{"formula": "wurtzite InP", "sg": "P63mc, no. 186", "case": "+3.6% uniaxial strain along [0001]", "xc": "PET-OMat-S (machine-learned potential)", "atomic volume [Å³ per atom]": 27.0, "experiment": "unstrained InP (F-43m): volume = 25.27 Å³/atom (diffraction)"}
{"formula": "4H-SiC", "sg": "P63mc, no. 186", "case": "-1.6% biaxial strain in the (0001) plane", "xc": "HSE06@PBE", "calculated direct gap Eg,dir [eV]": 4.366, "experiment": "unstrained SiC (cubic, F-43m): smallest direct gap = 6.0 eV (300 K)"}
{"formula": "trigonal Al3 Co2 Ni1", "sg": "P-3m1, no. 164", "xc": "PET-OMat-S (machine-learned potential)", "atomic volume [Å³ per atom]": 11.8}
{"formula": "tetragonal C1 N1 Zr2", "sg": "P4/mmm, no. 123", "xc": "DFT-PBEsol", "atomic volume [Å³ per atom]": 12.3}
{"formula": "monoclinic ordered Bi2S1.5Te1.5", "sg": "Cm, no. 8", "case": "+2.4% biaxial strain in the (100) plane, other dimensions held", "xc": "PBE+D3(BJ)", "E_strain [meV atom⁻¹]": 10.15, "average in-plane stress (tensile positive) [GPa]": 2.215}
{"formula": "monoclinic Ge5 Se6 Sn1", "sg": "Pm, no. 6", "case": "+1% biaxial strain in the (001) plane", "xc": "PET-OMat-S (machine-learned potential)", "atomic volume [Å³ per atom]": 25.2}
{"formula": "elpasolite Cs2LiLaCl6", "sg": "Fm-3m, no. 225", "xc": "DFT-HSE06", "calculated energy band gap [eV]": 6.35}
{"formula": "CuPt-ordered GaP0.5As0.5", "xc": "GFN1-xTB (tight binding)", "atomic volume [Å³ per atom]": 23.2}
{"formula": "tetragonal Co3 Fe2 Ni3", "sg": "P-4m2, no. 115", "case": "+4.5% shear strain between [110] and [001]", "xc": "DFT-PBE", "total magnetic moment per atom [μ_B/atom]": 1.48}
{"formula": "TaZr2W4Al", "sg": "P4/mmm", "case": "on the lattice of TaNb2W4Al", "xc": "DFT-r2SCAN", "density of electronic states g(E) within roughly 0.2 eV on either side of the Fermi level [states/eV per atom]": 0.919}
{"formula": "monoclinic ordered WSe1.75Te0.25", "sg": "Pm, no. 6", "case": "-0.8% biaxial strain in the (001) plane", "xc": "PBE+D3(BJ)", "E_strain [meV atom⁻¹]": 1.902, "average in-plane stress (tensile positive) [GPa]": -1.820}
{"formula": "NbTiSi4", "sg": "Amm2", "xc": "DFT-PBE", "formation energy [eV atom⁻¹]": -0.49}
{"formula": "monoclinic C4 Ta2 Ti1 V1", "sg": "C2/m, no. 12", "case": "-2% uniaxial strain along [010]", "xc": "PET-MAD-S 1.6 (machine-learned potential)", "atomic volume [Å³ per atom]": 10.2}
{"formula": "NaBiSe2", "sg": "Fd-3m", "xc": "DFT-PBE", "ΔE vs. R-3m order [meV atom⁻¹]": 1.753}
{"formula": "monoclinic ordered Hg0.125Mg0.875Te", "sg": "Pm, no. 6", "xc": "SevenNet-0 (machine-learned potential)", "formation energy [eV atom⁻¹]": -0.81}
{"formula": "hexagonal Al1 Ga1 In2 O6", "sg": "P-6m2, no. 187", "xc": "DFT-PBE", "formation energy [eV atom⁻¹]": -1.95}
{"formula": "tetragonal Te4 Ti5", "sg": "I4/m, no. 87", "xc": "DFT-r2SCAN", "atomic volume [Å³ per atom]": 21.7, "experiment": "volume = 21.65 Å³/atom (diffraction)"}
{"formula": "beta1-Cu3Al", "xc": "WC", "density of electronic states g(E) within roughly 0.2 eV on either side of the Fermi level [states/eV per atom]": 0.273, "average Fermi velocity [10⁵ m/s]": 11.69}
{"formula": "wurtzite ZnS", "sg": "P63mc", "case": "+0.75% uniaxial strain along [0001]", "xc": "DFT-PBEsol", "atomic volume [Å³ per atom]": 19.3, "experiment": "unstrained ZnS (P63mc): volume = 19.81 Å³/atom (diffraction)"}
{"formula": "trigonal ordered Sn0.2Si0.8C", "sg": "P3m1, no. 156", "xc": "PET-OMAD-S (machine-learned potential)", "remark": "without LO-TO splitting", "highest optical phonon frequency at Γ [1/cm]": 896}
{"formula": "cubic Bi1 Ca3 N1", "sg": "Pm-3m, no. 221", "case": "on the lattice of Sr3NBi", "xc": "DFT-PBEsol", "lowest zone-center optical phonon frequency (negative if imaginary) [1/cm]": 50.56}
{"formula": "rhombohedral Cd1 Cu1 Se2", "sg": "R3m, no. 160", "case": "on the lattice of CuZnSe2", "xc": "DFT-r2SCAN", "density of electronic states g(E) within roughly 0.2 eV on either side of the Fermi level [states/eV per atom]": 0.477, "average Fermi velocity [10⁵ m/s]": 4.755}
{"formula": "hexagonal Fe3 Ge1 Zr2", "sg": "P63/mmc, no. 194", "case": "spins ferromagnetic", "xc": "DFT-r2SCAN", "density of electronic states g(E) within roughly 0.4 eV on either side of the Fermi level [states/eV per atom]": 0.486, "spin polarization ratio near the Fermi energy [%]": 0.19, "largest atomic spin magnetic moment [Bohr magnetons]": 2.223}
{"formula": "brucite-type H2CoO2", "case": "-1.5% biaxial strain in the (0001) plane", "xc": "r2SCAN+rVV10", "atomic volume [Å³ per atom]": 7.5}